First-principles data

rhombohedral N5Sc4Y (R-3m, no. 166), biaxial ε∥ = -3%, (0001) plane
functional: DFT (PBEsol)
lattice constant a: 3.122 angstrom
unit-cell edge length c: 39.99 angstrom
volumetric mass density: 4.999 g/cc
average distance from each atom to its closest neighbor: 2.232 angstrom
minimum first-shell coordination distance d_min of N: 2.220 angstrom
maximum first-shell bond length around nitrogen: 2.328 angstrom

bcc Fe (Im-3m)
functional: DFT (PBEsol)
lattice constant a: 2.803 angstrom
volumetric mass density: 8.425 g/cc
average distance from each atom to its closest neighbor: 2.427 angstrom
minimum first-shell coordination distance d_min of Fe: 2.427 angstrom
maximum first-shell bond length around iron: 2.427 angstrom
experimental value: a = 2.866 Å (α (bcc), 298 K), density 7.86 g/cm³ (pure)

V3S4Se2 (P-3m1)
functional: PBE+D3(BJ)
lattice constant a: 3.201 angstrom
unit-cell edge length c: 17.25 angstrom
volumetric mass density: 4.763 g/cc
average distance from each atom to its closest neighbor: 2.368 angstrom
minimum first-shell coordination distance d_min of V: 2.328 angstrom
maximum first-shell bond length around vanadium: 2.476 angstrom

orthorhombic PbSe (Cmcm, no. 63)
functional: rev-vdW-DF2
lattice constant a: 4.279 angstrom
unit cell dimension b: 11.99 angstrom
unit-cell edge length c: 4.473 angstrom
volumetric mass density: 8.285 g/cc
average distance from each atom to its closest neighbor: 2.847 angstrom
experimental value: PbSe (clausthalite, cubic, Fm-3m): density 8.1 g/cm³ (single crystal)

cubic Cs2F6Si (Fm-3m, no. 225)
functional: DFT (PBEsol)
lattice constant a: 8.835 angstrom
volumetric mass density: 3.929 g/cc
average distance from each atom to its closest neighbor: 2.040 angstrom
minimum first-shell coordination distance d_min of Cs: 3.162 angstrom
maximum first-shell bond length around cesium: 3.162 angstrom
experimental value: a = 8.919 Å (298 K, powder X-ray diffractometer)

monoclinic Al3InO6 (Cm, no. 8), biaxial ε∥ = +2.4%, (010) plane
functional: DFT (r2SCAN)
lattice constant a: 12.54 angstrom
unit cell dimension b: 3.001 angstrom
unit-cell edge length c: 5.953 angstrom
volumetric mass density: 4.435 g/cc
average distance from each atom to its closest neighbor: 1.831 angstrom
minimum first-shell coordination distance d_min of O: 1.757 angstrom

tetragonal Ba2Bi4MnRu (I-4m2, no. 119), biaxial ε∥ = +1%, (001) plane
functional: DFT (PBE)
remark: doubtful
lattice constant a: 4.650 angstrom
unit-cell edge length c: 23.28 angstrom
volumetric mass density: 8.355 g/cc
average distance from each atom to its closest neighbor: 3.077 angstrom
minimum first-shell coordination distance d_min of Bi: 2.695 angstrom
maximum first-shell bond length around bismuth: 3.288 angstrom

trigonal AgCl2Cu (P3m1, no. 156), biaxial ε∥ = +3.6%, (0001) plane
functional: DFT (PBE)
lattice constant a: 4.088 angstrom
unit-cell edge length c: 6.682 angstrom
volumetric mass density: 4.161 g/cc
average distance from each atom to its closest neighbor: 2.432 angstrom
minimum first-shell coordination distance d_min of Ag: 2.589 angstrom
maximum first-shell bond length around silver: 2.618 angstrom

monoclinic K4Ni2O6V (C2/m, no. 12)
functional: PBE+U
lattice constant a: 9.143 angstrom
unit cell dimension b: 6.230 angstrom
unit-cell edge length c: 7.804 angstrom
β angle of the conventional unit cell: 91.50 deg

rhombohedral NiO (R-3m, no. 166)
functional: DFT (PBEsol)
lattice constant a: 2.923 angstrom
unit-cell edge length c: 7.090 angstrom
volumetric mass density: 7.095 g/cc
average distance from each atom to its closest neighbor: 2.060 angstrom
experimental value: a = 4.18 Å (NaCl type, rhombohedrally distorted), density 6.79 g/cm³ (trigonal, 296 K, X-ray density)

rhombohedral AuO2Sb (R-3m, no. 166)
functional: DFT (PBEsol)
lattice constant a: 3.600 angstrom
unit-cell edge length c: 18.20 angstrom
volumetric mass density: 8.555 g/cc
average distance from each atom to its closest neighbor: 2.084 angstrom
minimum first-shell coordination distance d_min of O: 2.006 angstrom
maximum first-shell bond length around oxygen: 2.006 angstrom

monoclinic As2AuCoS2 (P21, no. 4), biaxial ε∥ = +1.5%, (010) plane
functional: DFT (PBE)
lattice constant a: 5.965 angstrom
unit cell dimension b: 5.849 angstrom
unit-cell edge length c: 6.053 angstrom
volumetric mass density: 7.389 g/cc
average distance from each atom to its closest neighbor: 2.378 angstrom
minimum first-shell coordination distance d_min of As: 2.337 angstrom